* VO2 (vanadium dioxide) (Cmcm), +0.75% biaxial strain in the (001) plane: DFT (r2SCAN) (remark: doubtful: the run may have ended in a false, metastable or unconverged electronic or spin state) mean atomic volume 12.0 Å³ per atom; vs observed: unstrained VO2 (P21/c): volume 9.79 Å³/atom (diffraction)